Ba8As4OH2 in I4/mmm was studied in r2SCAN, where its V/N equals 31.0 Å³/atom.

Within optB86b-vdW, V2STe2 in P3m1 (-3.6% biaxial strain in the (0001) plane) is found to have a calculated band gap of 0.00 eV.

Within PBEsol+D3, ordered InSe0.75S0.25 in Cm (remark: doubtful: it includes the strain energy of another functional's geometry) is found to have a ΔH_f of -0.52 eV atom⁻¹.

Within PET-OMat-S (machine-learned potential), PtNi3Ge2Si2 in Pm is found to have a lowest q = 0 optical phonon frequency ν_opt (minus sign if imaginary) of 88.62 cm^-1.

Cr3Si-type V3Pt (ε_[001] = +2%, uniaxial) was studied in PBE, where its density of states within about 0.2 eV of the Fermi energy equals 1.399 states/eV per atom, its energy relative to the unstrained structure equals 5.549 meV atom⁻¹ and its σ_uniaxial (tensile > 0) equals 6.474 GPa.

Within r2SCAN, cotunnite-type CaH2 in Pnma is found to have a V/N of 11.8 Å³/atom. In the lab, CaH2 (Pnma) shows a volume of 11.98 Å³/atom (diffraction).

PtNiAgCu5 in Pmm2 (+1.5% uniaxial strain along [001], other dimensions held) was studied in PW91, where its calculated band gap equals 0.00 eV.

Ni3CdGe4O8 in Pm was studied in PBE (remark: not the ground state), where its avg. 1NN shell distance (Ni site) equals 2.009 Å.

Hf5ZrN6 in C2/m was studied in LDA, where its density of states within about 0.4 eV of the Fermi energy equals 0.294 states/eV per atom.

VSnAs2Cl2 in P2/m (at 2 GPa) was studied in rVV10, where its net magnetization equals 0.14 Bohr magnetons per atom.

WSSe in Cm (-1.6% biaxial strain in the (100) plane) was studied in LDA, where its calculated band gap equals 0.82 eV. Experiment gives WSSe (P3m1) an optical gap of 1.89 eV (film, 1 layer, 4 K, reflectance contrast and photoluminescence).

Ni2Co5Pt3 in P3m1 was studied in r2SCAN, where its calculated band gap equals 0.00 eV.